Computed values

| Compound | Symmetry | System | measured | Functional | Result |
|---|---|---|---|---|---|
| SbBr3 | No. 162 | - | SbBr3 (P212121): volume = 34.39 Å³/atom (diffraction) | rVV10 | mean atomic volume 33.8 Å^3/atom |
| WMo2S2Se2Te2 | No. 156 | (0001)-plane biaxial strain: -3% | - | PET-OMat-S+D3(BJ) (machine-learned potential) | E_strained − E_unstrained 27.19 meV/atom; average in-plane stress (tensile positive) -7.116 GPa |
| SnSiMn6Ge4 | No. 191 | - | - | PBEsol | volumetric mass density 7.118 g/cm³; mean distance to the closest neighbouring atom 2.483 Å; lattice constant a 5.102 Å; c-axis lattice parameter 7.935 Å; mean distance between the manganese site and the 10 closest atoms 2.519 Å |
| BaSr2Ti3O9 (barium strontium titanium oxide) | No. 123 | - | - | HSE06 | theoretical band gap 3.18 eV |
| Ru-Ni-Co compound Ru3NiCo3 | No. 160 | - | - | r²SCAN | theoretical band gap 0.00 eV |
| Ni-Mg compound Ni3Mg | No. 139 | - | - | r²SCAN | volumetric mass density 7.047 g/cm³; mean distance to the closest neighbouring atom 2.541 Å; lattice constant a 3.660 Å; c-axis lattice parameter 7.052 Å; mean distance between the nickel site and the 12 closest atoms 2.556 Å |
| Tl14Mn2O9 | P3 | - | - | PBE+U | mean atomic volume 26.0 Å^3/atom |
| InC4O2F2 | No. 2 | - | - | HSE06 | theoretical band gap 1.91 eV |
| RbAu2PSe4 | I222 | +2.25% biaxial strain in the (001) plane | - | r2SCAN+SOC | mean atomic volume 30.5 Å^3/atom |
| FeRuPtAu5 | Pmm2 | - | - | SOGGA | N(E) within ~0.2 eV of EF 0.719 states/eV per atom; spin polarisation of the electronic states near the Fermi level -1.28 %; maximum local spin moment 3.002 μ_B |
| Sr2LaTaO6 (strontium lanthanum tantalum oxide) | No. 12 | (001)-plane biaxial strain: -2% | - | PBEsol | mean atomic volume 14.7 Å^3/atom |
| Sc-Ni-Ga compound ScNiGa | No. 189 | +3% axial strain in the [1-100] direction | - | r²SCAN | lattice constant a 6.939 Å; c-axis lattice parameter 3.419 Å; volumetric mass density 6.169 g/cm³; mean distance to the closest neighbouring atom 2.555 Å; d_min(Ga–first shell) 2.445 Å; longest Ga–neighbour distance in the first coordination sphere 3.148 Å |